HISS run on HgCd2Sn2Te5 in Imm2, lattice fixed to that of HgPb2Sn2Te5 finished: calculated band-gap energy = 0.00 eV
HSE06 run on CoAgTe4 in P2/m finished: calculated band-gap energy = 0.00 eV
HSEsol run on PtNi5 in P-6m2, +1.5% biaxial strain in the (0001) plane, other dimensions held finished: calculated band-gap energy = 0.00 eV
HSE06 run on Ni2CuSn in I4/mmm, biaxial ε∥ = +2%, (001) plane (remark: doubtful: it relaxed to a cell whose proportions differ from the given one's by over 8%) finished: calculated band-gap energy = 0.00 eV
LDA run on NbS2 in R-3m, biaxial ε∥ = -1%, (0001) plane finished: calculated band-gap energy = 0.00 eV [experiment: unstrained NbS2 (2H, P63/mmc): band gap = 0 eV (a metal, no gap)]
GW (G0W0@r2SCAN) run on RbK2ReO4 in I-4, 10 GPa finished: calculated band-gap energy = 5.04 eV
LDA run on InGa4Al3As8 in R3m finished: calculated band-gap energy = 0.20 eV
PBEsol run on Hf4GaAlN2 in P-6m2, lattice fixed to that of Ti4GaAlN2 finished: calculated band-gap energy = 0.00 eV
PBE0-1/3 run on Al3BN2P2 in P-4m2, 4 GPa finished: calculated band-gap energy = 2.29 eV
PBEsol run on FeSi in P6/mmm, on the lattice of FeGe finished: calculated band-gap energy = 0.00 eV [experiment: unstrained FeSi (cubic B20, P213): band gap = 0.07 eV (single crystal, infrared reflectivity)]
HSE06 run on BaAl2Se4 in I4/m, lattice fixed to that of BaFe2Se4 finished: calculated band-gap energy = 2.88 eV
mBEEF run on Rb2PdHg2Cl8 in C2/m finished: calculated band-gap energy = 2.21 eV
HSE06 run on Zr4GeSi in I422, biaxial ε∥ = -4.5%, (100) plane finished: calculated band-gap energy = 0.00 eV
PBEsol run on MgZnC2N4 in R-3m, 2:2 superlattice finished: calculated band-gap energy = 2.47 eV
HISS+SOC run on Cs2CaCl2I2 in I4/mmm finished: calculated band-gap energy = 5.47 eV
r2SCAN+D3(BJ)+SOC run on WVRu6 in P-6m2 finished: calculated band-gap energy = 0.00 eV
HSE06 run on NaBaZr2O6 in P4/mmm finished: calculated band-gap energy = 0.00 eV
HSE06 run on In2Al2P3As in R3m finished: calculated band-gap energy = 1.62 eV
r2SCAN+D4 run on CdZn2S2Se in Imm2 finished: calculated band-gap energy = 1.75 eV
rMS-RPBEl run on SmCu2Ge2 in I4/mmm (remark: not the ground state) finished: calculated band-gap energy = 0.00 eV
evGW0@r2SCAN run on YAlCO in P63mc finished: calculated band-gap energy = 2.49 eV
evGW@r2SCAN run on CdZn3Se4 in Pm, lattice fixed to that of MgZn3Se4 finished: calculated band-gap energy = 2.63 eV [experiment: CdZn3Se4 (alloy, F-43m): band gap = 2.46 eV (film, 15 K, photoluminescence)]
PBEsol run on AgCNS in C2/c, applied [010]–[100] shear of +4.5% finished: calculated band-gap energy = 2.22 eV [experiment: AgCNS (C2/c): band gap = 3.4 eV (powder, nanostructure, diffuse reflectance)]
PBEsol run on Au5In in P4/mmm finished: calculated band-gap energy = 0.00 eV
HSE06 run on TiGaSi in Cmcm, [010] axis strained uniaxially by +1.6% finished: calculated band-gap energy = 0.00 eV
evGW0@r2SCAN run on In4GaP4Sb in Imm2, 6 GPa finished: calculated band-gap energy = 1.25 eV
HSE06 run on CsNaIn2O2 in Cm finished: calculated band-gap energy = 1.20 eV
r2SCAN run on Au3Ga2 in P-3m1 finished: calculated band-gap energy = 0.00 eV
HSE06 run on Cd4Hg3S6Se in R3m finished: calculated band-gap energy = 0.65 eV
WC run on In7Sn2 in P-31m finished: calculated band-gap energy = 0.00 eV
HSE06 run on Hf2Sn2PtS10 in P-3m1 finished: calculated band-gap energy = 1.53 eV
OFR2 run on Sr3Li2Mg2P4 in P-3m1 finished: calculated band-gap energy = 1.30 eV